Calculated properties

zinc-blende AlAs (F-43m, #216), (110) surface plane, 4.1 Å thick layer
functional: HSEsol
calculated band gap Eg: 2.6 eV
experiment: bulk AlAs (F-43m): band gap = 2.2 eV (0 K)

CrFeRh2 (Pmmm)
functional: LDA
remark: doubtful
calculated band gap Eg: 0.0 eV

Sc2AlN3 (Immm)
functional: HSE06
calculated band gap Eg: 1.6 eV

RuAl3Sc4 (Im-3m, #229)
functional: r2SCAN
calculated band gap Eg: 0.0 eV

TaNbC (P3m1)
functional: WC
calculated band gap Eg: 0.0 eV

ZnCdCl4 (C2/m, #12), two-dimensional crystal, 2L
functional: HSE06@PBE
calculated band gap Eg: 5.2 eV

Hf2SSe3 (C2/m), sheet, 2 layers
functional: HSE06@PBE
calculated band gap Eg: 1.3 eV
experiment: bulk Hf2SSe3 (alloy, P-3m1): band gap = 1.35 eV (300 K, optical absorption edge)

tetragonal YPO4
functional: HSE06
calculated band gap Eg: 8.0 eV
experiment: optical gap = 8.55 eV (powder, 7 K, exciton peak in VUV luminescence excitation spectrum)

SnGe2SeTe2 (P3m1, #156), (11-20) surface plane, 8.3 Å thick layer
functional: HSE06
calculated band gap Eg: 1.0 eV

SnSiO4 (C2221, #20)
functional: HSE06@PBE
calculated band gap Eg: 4.8 eV

Ga4TeSeS2 (Cm, #8), two-dimensional crystal, 2L
functional: rev-vdW-DF2
calculated band gap Eg: 0.8 eV

Si3Ge3N8 (Pm)
functional: SCAN
calculated band gap Eg: 3.4 eV